{"compound": "Hf5Fe4Cu", "space_group": "P4/mmm", "method": "HSE06", "energy of formation [eV per atom]": 0.07}
{"compound": "intermetallic La₃Cu₂Sn₄", "space_group": "C2/m", "method": "r2SCAN", "bulk modulus [GPa]": 67}
{"compound": "Ir2PtPd", "space_group": "P4/mmm", "method": "rVV10", "bulk modulus [GPa]": 255}
{"compound": "calcium manganite", "space_group": "Cmcm", "method": "PBEsol+DMFT", "largest lasting moment of a d shell in the paramagnet [μB]": 2.864, "largest instantaneous moment of a d shell [μB]": 3.071}
{"compound": "MoP2", "space_group": "Cmc21", "system": "at 12 GPa", "method": "BEEF-vdW", "volume [Å³ per atom]": 13.9}
{"compound": "intermetallic MoCr₄Ga", "space_group": "F4̄3m", "method": "HSE06", "Poisson's ratio (Hill average)": 0.315, "longitudinal speed of sound in a polycrystal [km/s]": 6.915, "transverse speed of sound in a polycrystal [km/s]": 3.590, "elastic Debye temperature [K]": 516.7}
{"compound": "TiMo3S4Se4", "space_group": "P3m1", "method": "HSE06+D3(BJ)", "calculated smallest direct gap [eV]": 1.356}
{"compound": "rhodium gallium arsenide Rh₅GaAs", "space_group": "P4/mmm", "system": "on the lattice of Pt5GaAs", "method": "r2SCAN", "density of states within about 0.2 eV of the Fermi level [states/eV per atom]": 1.108}
{"compound": "In₄Ga₂Te₃Se₃", "space_group": "P3m1", "system": "at 4 GPa", "method": "TASK", "calculated smallest direct gap [eV]": 1.323}
{"compound": "intermetallic TiMoMn₄", "space_group": "F4̄3m", "system": "+0.8% biaxial strain in the (001) plane", "method": "PBEsol", "volume [Å³ per atom]": 12.2}
{"compound": "LuCu2Si", "space_group": "Cmcm", "system": "+1% biaxial strain in the (100) plane", "method": "PET-OMat-S (machine-learned potential)", "energy relative to the unstrained cell [meV/atom]": 1.480, "mean in-plane stress, positive in tension [GPa]": 1.489}
{"compound": "ordered Ta₀.₅Nb₀.₅W", "space_group": "Pmmm", "system": "-1.5% biaxial strain in the (001) plane", "method": "PBEsol", "volume [Å³ per atom]": 16.2}
{"compound": "BiSbTe3", "space_group": "R3m", "method": "r²SCAN+D3(BJ)", "energy of formation [eV per atom]": -0.20}
{"compound": "ordered Zr₀.₂₅Ti₀.₇₅Se₃", "space_group": "Cm", "method": "HSE06+D3", "calculated smallest direct gap [eV]": 0.900}
{"compound": "sodium chromium bromide Na₃CrBr₆", "space_group": "P3̄1c", "system": "on the lattice of Na3CrCl6", "method": "r2SCAN", "mean distance to the nearest neighbour [Å]": 2.561, "mean distance from the Br site to its first shell of neighbours [Å]": 2.492}
{"compound": "ruthenium nickel silicide RuNi₅Si₆", "space_group": "Pmm2", "method": "HSE06", "energy of formation [eV per atom]": -0.53}
{"compound": "LuSeCl", "space_group": "Pmmn", "method": "MS2", "remark": "doubtful", "hole mass (harmonic mean over directions) [m_e]": 0.624}
{"compound": "intermetallic Fe₃Al₂", "space_group": "Fdd2", "system": "-2.4% biaxial strain in the (010) plane, other dimensions held", "method": "r2SCAN", "calculated band gap [eV]": 0.00}
{"compound": "copper zinc vanadium sulfide Cu₂ZnVS₄", "space_group": "I4̄", "system": "on the lattice of Cu2ZnSnS4", "method": "r2SCAN", "mean distance to the nearest neighbour [Å]": 2.317, "mean distance from the V site to its 4 nearest neighbours [Å]": 2.289}
{"compound": "gupeiite (triiron silicide)", "experiment": "net moment 1.2 μB/atom (roughly)", "method": "r2SCAN", "net moment [μB per atom]": 1.63}
{"compound": "Cs2LuScTe4", "space_group": "R-3m", "method": "r²SCAN+rVV10+SOC", "calculated band gap [eV]": 1.00}
{"compound": "barium manganese tantalum oxide Ba₂MnTaO₆", "space_group": "I4/mmm", "method": "r2SCAN", "largest spin moment on one atom [μB]": 3.730}
{"compound": "Pb₅Se₂S₂Te", "space_group": "Immm", "method": "HSE06", "density [g/cm³]": 7.865, "mean distance to the nearest neighbour [Å]": 3.022, "lattice constant a [Å]": 4.346, "lattice constant b [Å]": 6.185, "lattice constant c [Å]": 21.77, "mean distance from the Pb site to its 6 nearest neighbours [Å]": 3.084}
{"compound": "intermetallic Ru₄Al", "space_group": "I4/m", "method": "PBEsol", "remark": "doubtful", "density of states within about 0.2 eV of the Fermi level [states/eV per atom]": 1.216}